Calculated properties

formula, symmetry, case, functional, remark, result, experiment
Ca₂AsH, "P4/nmm, tetragonal", "(100) facet, 6.5 Å thick layer", r2SCAN, -, E_vac − E_CBM 1.6 eV, -
MgNiO₃, "Pnma, orthorhombic", "(100) facet, 5.1 Å thick layer", HSE06, -, calculated lowest direct band-gap energy E_dir 1.573 eV, -
Sc₄HfCu₅, "P4/mmm, tetragonal", -, HSE06, doubtful: it includes the strain energy of another functional's geometry, ΔHf -0.2 eV/atom, -
Y₃NiIn₃Si₂, "P31m, trigonal", "neutral Y_In, supercell of 27 atoms", r2SCAN+SOC, -, mean density of states in a window of roughly ±0.4 eV centred on EF 0.460 states/eV per atom, -
CsLiCdTe₂, "I4̄m2, tetragonal", -, PBEsol+D3, -, hole eff. mass (directional harmonic avg.) 0.372 mₑ; Voigt–Reuss–Hill shear modulus 14.59 GPa; Young's modulus (Voigt–Reuss–Hill average) 36.31 GPa; C11 47.26 GPa; C12 9.23 GPa; C13 15.65 GPa, -
ordered Sn₀.₄Ge₀.₆, "I4₁, tetragonal", "neutral V_Sn, 30-atom supercell, Sn-rich conditions", PET-MAD-S 1.6 (machine-learned potential), -, energy of formation 2.1 eV, -
LiBaBi, P4/nmm, "(100) surface, 10.0 Å film", WC, doubtful: it includes the strain energy of another functional's geometry, specific surface energy 0.7 J m⁻², -
TaSn₂, "P6₄22, hexagonal", "(0001) facet, 9.8 Å thick layer", HSE06, -, work function φ 4.3 eV, -
ZrV2Te6, C2/m, "sheet, 2 layers", rVV10, -, calculated band gap Eg 0.0 eV, -
Rb4GaI5, I4, "(100) surface, 11.2 Å film", PBEsol, -, E_vac − E_CBM 1.7 eV, -
Zr2WMoC4, P2/m, -, HSE06, -, mean density of states in a window of roughly ±0.4 eV centred on EF 0.242 states/eV per atom, -
LaYPS, "R3m, rhombohedral", "(112̄0) facet, 6.1 Å thick layer", HSEsol+SOC, -, work function φ 3.0 eV, -
Y₄RuNi₃, "P4/mmm, tetragonal", "(110) facet, 11.8 Å thick layer", r2SCAN, -, specific surface energy 1.4 J m⁻², -
Sr₂Ag₂In, -, "film, in (101) orientation,, roughly 9 angstroms thick, using the ordered phase's crystallographic axes, outermost strontium atoms replaced by barium", HISS, -, mean density of states in a window of roughly ±0.2 eV centred on EF 0.521 states/eV per atom, -
WMo₅Co₇, "R3m, rhombohedral", "Nb_W, 1-in-4 replacement", r2SCAN, doubtful, total magnetization of the cell 46.01 Bohr magnetons, -
Sc₅AsSe₅, "C2/m, monoclinic", "(100) facet, 17.1 Å thick layer", r2SCAN, -, work function φ 3.6 eV, -
Sc₆IrSb₂, "P6̄2m, hexagonal", "(101̄0) facet, 19.8 Å thick layer", HSE12, -, calculated band gap Eg 0.0 eV, -
ordered HfSSe₀.₂₅Te₀.₇₅, "P3m1, trigonal", "Nb_Hf (next to 3 S and 3 Se), 1-in-12 replacement", HSE06+D3(BJ), doubtful: it includes the strain energy of another functional's geometry, ΔE_sub 2.7 eV, -
Mg₂AgInSe₄, "Cm, monoclinic", "(010) facet, 8.5 Å thick layer", HSE06, -, calculated lowest direct band-gap energy E_dir 2.234 eV, -
La₆IrCo, "P1̄, triclinic", -, PBEsol, -, lattice parameter a 6.759 Å; lattice constant b 6.760 Å; unit-cell edge length c 7.597 Å; ρ 6.972 g/cc; ⟨dNN⟩ 2.747 Å; average distance from Co to its 6 nearest neighbors 2.736 Å, -
GaAlNP, "P3m1, trigonal", "(112̄0) facet, 3.5 Å thick layer", PBEsol+D3(BJ), doubtful: it includes the strain energy of another functional's geometry, specific surface energy 0.8 J m⁻², -
K₄AgAu₃Zr₂S₈, "C2, monoclinic", -, PBEsol, -, average distance from Ag to its 4 nearest neighbors 2.549 Å; average distance from Au to its 4 nearest neighbors 2.528 Å, -
baddeleyite-type ScOF, -, "(010) facet, 10.2 Å thick layer", PBEsol, -, specific surface energy 2.0 J m⁻², -
W₃CrB₄, "Imm2, orthorhombic", "(010) facet, 7.7 Å thick layer", r2SCAN, doubtful, specific surface energy 3.7 J m⁻², -
ScAgSn, P63mc, -, TASK, -, mean density of states in a window of roughly ±0.2 eV centred on EF 0.167 states/eV per atom, -
ZrCu7Al5, Cm, -, optB88-vdW, -, mean density of states in a window of roughly ±0.4 eV centred on EF 0.296 states/eV per atom, -
KLaS₂, "R3̄m, rhombohedral", "(112̄0) facet, 12.7 Å thick layer", optB88-vdW, -, ionization potential (IP) 4.5 eV, -
Cd₂ZnSe₃, "Imm2, orthorhombic", "(010) facet, 18.9 Å thick layer", HSE06, -, calculated band gap Eg 2.0 eV, "bulk Cd2ZnSe3 (alloy, P63mc): band gap = 1.99 eV (295 K, photoluminescence)"
ErOs₂Si₂, "I4/mmm, tetragonal", "(100) facet, 4.1 Å thick layer", PBEsol, doubtful, mean density of states in a window of roughly ±0.2 eV centred on EF 2.123 states/eV per atom, -
ordered La₂Pt₃Zn₀.₅Hg₀.₅Sn₄, "I4̄2m, tetragonal", -, SCAN, -, mean density of states in a window of roughly ±0.4 eV centred on EF 0.374 states/eV per atom, -
CaMg₂Cu₂, "I4/mmm, tetragonal", "neutral Ca_Cu, supercell of 25 atoms", HSE12s, -, mean density of states in a window of roughly ±0.4 eV centred on EF 0.434 states/eV per atom, -
IrNiCu₄Ag, "Cm, monoclinic", -, HISS, -, cell volume per atom 13 Å^3/atom, -